Computed values

At the HSE06 level, Ra₂AuInO₄ in P4/mmm (biaxially strained by -0.75% in the (110) plane) (remark: without LO-TO splitting) shows a maximum zone-center phonon frequency (no LO-TO splitting) of 662 cm^-1.

At the HSE06 level, V₂CSn in R3̄m (remark: without LO-TO splitting) shows a maximum zone-center phonon frequency (no LO-TO splitting) of 721 cm^-1.

At the MACE-MPA-0 (machine-learned potential) level, Ni₈SnGe in C2/m (constrained to the Pd₈SnGe lattice) (remark: without LO-TO splitting) shows a maximum zone-center phonon frequency (no LO-TO splitting) of 208 cm^-1.

According to r2SCAN, PtCu in Pmmn (remark: without LO-TO splitting) has a maximum zone-center phonon frequency (no LO-TO splitting) of 214 cm^-1.

According to MACE-MPA-0 (machine-learned potential), Sb₂Al₃N₅ in I4̄m2 (under an applied pressure of 3 GPa) (remark: without LO-TO splitting) has a maximum zone-center phonon frequency (no LO-TO splitting) of 704 cm^-1.

At the PET-OMat-S (machine-learned potential) level, HfTiSi in Ima2 (remark: without LO-TO splitting) shows a maximum zone-center phonon frequency (no LO-TO splitting) of 378 cm^-1.

According to HSE06, CaLiSb in I4/mmm (remark: without LO-TO splitting) has a maximum zone-center phonon frequency (no LO-TO splitting) of 305 cm^-1.

According to PBEsol, MgLaPd₂Al in I4̄m2 (remark: without LO-TO splitting) has a maximum zone-center phonon frequency (no LO-TO splitting) of 311 cm^-1.

At the SOGGA11 level, MgBeGe₂As₄ in I4̄ (constrained to the MgBeSn₂As₄ lattice) (remark: without LO-TO splitting) shows a maximum zone-center phonon frequency (no LO-TO splitting) of 410 cm^-1.

At the r²SCAN+D3(BJ)-ATM level, RbHS in P2₁/m (biaxially strained by +0.75% in the (010) plane) (remark: without LO-TO splitting) shows a maximum zone-center phonon frequency (no LO-TO splitting) of 2658 cm^-1.

At the HISS level, Ga₄Si in I4/m (remark: without LO-TO splitting) shows a maximum zone-center phonon frequency (no LO-TO splitting) of 172 cm^-1.

At the PET-OMAD-S (machine-learned potential) level, InAl₂GaAs₂Sb₂ in Pm (biaxially strained by +1.5% in the (010) plane, cell otherwise fixed) (remark: without LO-TO splitting) shows a maximum zone-center phonon frequency (no LO-TO splitting) of 328 cm^-1.

According to PET-OMat-S (machine-learned potential), Ti₃Co₂Ni₃ in P6̄2m (remark: without LO-TO splitting) has a maximum zone-center phonon frequency (no LO-TO splitting) of 266 cm^-1.

At the r2SCAN level, GeSiCSn in Cc (under an applied pressure of 5 GPa) (remark: without LO-TO splitting) shows a maximum zone-center phonon frequency (no LO-TO splitting) of 777 cm^-1.

At the vdW-DF3-opt2 level, RuO4 in I-42m (at 6 GPa) (remark: without LO-TO splitting) shows a maximum zone-center phonon frequency (no LO-TO splitting) of 944 cm^-1.

According to HISS+SOC, Ba₃MoO₆ in C2/m (remark: without LO-TO splitting) has a maximum zone-center phonon frequency (no LO-TO splitting) of 816 cm^-1.

At the r2SCAN level, WCoPt in Imm2 (+2% [010] uniaxial strain, lateral dimensions fixed) (remark: without LO-TO splitting) shows a maximum zone-center phonon frequency (no LO-TO splitting) of 224 cm^-1.

At the HSE06 level, Mg₂Zn₃Se₄Te in R3m ([11̄00] axis strained uniaxially by -2.4%) (remark: without LO-TO splitting) shows a maximum zone-center phonon frequency (no LO-TO splitting) of 339 cm^-1.

At the PET-OMAD-S (machine-learned potential) level, orthorhombic SrCuO₂ (biaxially strained by -3% in the (010) plane, cell otherwise fixed) (remark: without LO-TO splitting) shows a maximum zone-center phonon frequency (no LO-TO splitting) of 643 cm^-1. When unstrained SrCuO2 (Cmcm) is measured, the highest zone-centre phonon is 580 cm⁻¹ (single crystal, polarized far-infrared reflectivity fit).

At the PBEsol level, La₂GeSi in Pmc2₁ (remark: without LO-TO splitting) shows a maximum zone-center phonon frequency (no LO-TO splitting) of 255 cm^-1.

At the PBEsol level, LuAuOSe in Cmme (remark: without LO-TO splitting) shows a maximum zone-center phonon frequency (no LO-TO splitting) of 513 cm^-1.

At the HSE06+D3 level, HfS3 in P21/m (+3% uniaxial strain along [100], other dimensions held) (remark: without LO-TO splitting) shows a maximum zone-center phonon frequency (no LO-TO splitting) of 554 cm^-1. In experiments on unstrained HfS3 (P21/m), the highest zone-centre phonon is 525 cm⁻¹ (Bu diatomic S-S stretch, infrared transmission).

According to LDA, AlBNAs in Pmm2 (remark: without LO-TO splitting) has a maximum zone-center phonon frequency (no LO-TO splitting) of 891 cm^-1.

According to SevenNet-0 (machine-learned potential), Sc3Ga in Pm-3m (remark: without LO-TO splitting) has a maximum zone-center phonon frequency (no LO-TO splitting) of 199 cm^-1.